Q: What does DFT (LDA) give for the (11-20) surface plane of rhombohedral AuAg3 (space group R-3m) (5.8 Å thick)?
A: The work function φ is 4.52 eV.

As measured, C (P63/mmc) has a work function of 4.8 eV (film, 7 layers, Kelvin probe force microscopy in ultra-high vacuum).
Task: estimate the rev-vdW-DF2 result for a sheet of graphite (C) (space group P63/mmc) (5 layers) (remark: doubtful).
Answer: work function φ 4.47 eV

Task: estimate the DFT (PBE) result for the (11-20) surface plane of trigonal Li2F (space group P-3m1) (7.2 Å thick).
Answer: work function φ 2.72 eV

Q: What does DFT (r2SCAN) give for the (100) surface plane of monoclinic CrPAs (space group C2/m) (10.9 Å thick)?
A: The work function φ is 4.70 eV.

Task: estimate the DFT (LDA) result for the (010) surface plane of monoclinic NbW2SiGe5 (space group Cm) (9.3 Å thick).
Answer: work function φ 4.54 eV

Q: What does DFT (LDA) give for a film with its surfaces parallel to the (100) planes of TiZr (~8 Å thick ({11-20} of the parent hexagonal lattice), outermost Ti replaced by Nb)?
A: The work function φ is 3.72 eV.

Q: What does WC give for the (11-20) surface plane of hexagonal LaAuGe (space group P6_3mc) (4.5 Å thick)?
A: The work function φ is 3.59 eV.

Task: estimate the DFT (PBEsol) result for the (001) surface plane of orthorhombic Sr2AuC (space group Cmcm) (10.0 Å thick).
Answer: work function φ 2.92 eV

Task: estimate the DFT (r2SCAN) result for the (100) surface plane of tetragonal AuTlSe2 (space group I-4m2) (5.5 Å thick).
Answer: work function φ 5.04 eV

Q: What does DFT (r2SCAN) give for the (100) surface plane of orthorhombic NbMo2 (space group Fmmm) (4.8 Å thick)?
A: The work function φ is 3.87 eV.

Task: estimate the DFT (r2SCAN) result for a film with its surfaces parallel to the (110) planes of cobalt (Co) (thickness ~8 Å, Ir replacing the outermost Co atoms).
Answer: work function φ 5.15 eV

Task: estimate the DFT (PBEsol) result for the (010) surface plane of orthorhombic CoNiAl2 (space group Pmc2_1) (9.8 Å thick).
Answer: work function φ 4.21 eV

Q: What does DFT (PBE) give for a free-standing 2D crystal of rhombohedral RuFeCl6 (space group R3) (1-layer-thick film) (remark: doubtful)?
A: The work function φ is 6.26 eV.

Q: What does DFT (PBE) give for a (10-10) film of TaMoN2 (about 8 Å thick, with C for the outermost N)?
A: The work function φ is 4.64 eV.

Q: What does DFT (LDA) give for the (11-20) surface plane of hexagonal niobium phosphide (NbP) (space group P-6m2) (8.2 Å thick)?
A: The work function φ is 4.34 eV.

Experiment gives Sn (I41/amd) a work function of 4.3 eV (clean surface).
Q: What does DFT (r2SCAN) give for the (001) surface plane of β-tin (space group I4_1/amd) (11.1 Å thick)?
A: The work function φ is 4.19 eV.

Q: What does r2SCAN+rVV10 give for the (001) surface plane of monoclinic MgPt2Al (space group P2_1) (14.9 Å thick)?
A: The work function φ is 4.15 eV.

Task: estimate the DFT (LDA) result for a free-standing 2D crystal of monoclinic ZrTiSe4 (space group P2/m) (1-layer-thick film) (remark: doubtful).
Answer: work function φ 5.54 eV

Task: estimate the DFT (PBE) result for the (100) surface of RuFe2 (space group Fmmm) (5.7 Å film).
Answer: work function φ 4.23 eV

Task: estimate the PBE+D3(BJ) result for a free-standing 2D crystal of tetragonal PtCdSb3 (space group I4mm) (3 ML) (remark: doubtful).
Answer: work function φ 4.33 eV

Q: What does hybrid DFT (HSE06) give for a free-standing 2D crystal of SnReS4 (remark: doubtful)?
A: The work function φ is 5.76 eV.

Q: What does DFT (LDA) give for the (100) surface of Ga3SbS4 (space group I4/mmm) (11.0 Å film)?
A: The work function φ is 4.47 eV.

Q: What does WC give for the (110) surface plane of orthorhombic HfTaSi (space group Fmmm) (8.9 Å thick)?
A: The work function φ is 3.65 eV.

Q: What does WC give for Sb substituting for Se in a sheet of In2SeS (sublattice concentration 1/9) (remark: doubtful)?
A: The work function φ is 5.94 eV.